Simulation summary

When MgSiO3 (Ibam) ([001]–[010] shear strain: +3.38%) is calculated with DD-r²SCANH, the calculated E_g is 8.8 eV. Experiment gives unstrained MgSiO3 (enstatite, Pbca) a band gap of 8.8 eV (300 K, normal-incidence specular reflectance).

We ran DFT (LDA) on CaAl2Te4 (I422) and found that its formation energy per atom is -0.8 eV atom⁻¹.

When Rb3NbO4 (I4/mmm) is calculated with TASK (remark: doubtful), the electron effective mass m* is 0.51 m_0.

We ran hybrid DFT (HSE06) on ScIn2AlN4 (R-3m) and found that its calculated E_g is 3.0 eV.

We ran DFT-PBEsol on CdS (P3121) (remark: doubtful) and found that its volume is 22 Å³/atom. Experimentally, CdS (F-43m) has a volume of 24.81 Å³/atom (diffraction).

We ran DFT (r2SCAN) on KPt2Se3 (R-3m) (remark: doubtful) and found that its ε(0) is 11.

We ran DFT (r2SCAN) on Al5P2As3 (I-4m2) (under 6 GPa pressure) and found that its frequency of the lowest Γ-point optical mode (negative values denote imaginary frequencies) is 79.04 cm-1, its one-third of the trace of the high-frequency dielectric tensor is 7.717 and its orientationally averaged refractive index in the long-wavelength limit is 2.778.

When HgTe (P42/mnm) (+0.5% biaxial strain in the (001) plane) is calculated with DFT-PBEsol, the strain energy is 0.289 meV/atom and the avg. in-plane stress (+ = tension) is 0.253 GPa.

We ran v2-sregTM on Heusler ZrPd2Al (Fm-3m) (under biaxial strain of +3% in the (001) plane) and found that its DOS near E_F (about ±0.2 eV) is 0.699 states/eV per atom and its Fermi velocity averaged over the Fermi surface is 3.607 10⁵ m/s.

We ran DFT (LDA) on CsYCdCl6 (P312) and found that its volume is 32 Å³/atom.

When SrMg2Y (Fm-3m) is calculated with PET-OMat-S (machine-learned potential), the aggregate compressional wave velocity V_P is 3.926 km s⁻¹, the transverse acoustic velocity v_T in polycrystalline form is 2.142 km s⁻¹ and the Θ_D (elastic) is 225.3 K.

We ran DFT-PBEsol on CaAu2Sn2 (P21/m) (remark: doubtful) and found that its DOS near E_F (about ±0.2 eV) is 0.325 states/eV per atom.